Calculated properties

Formula  Symmetry  Method  Result  expt.
monoclinic Nb₂CuO₆  No. 14  hybrid DFT (HSE06)  cell volume per atom 11.5 Å³ per atom  volume 11.35 Å³/atom (diffraction)
(111)-oriented Pd₂ErGe surface  No. 62  DFT (r2SCAN)  work function 3.95 eV  -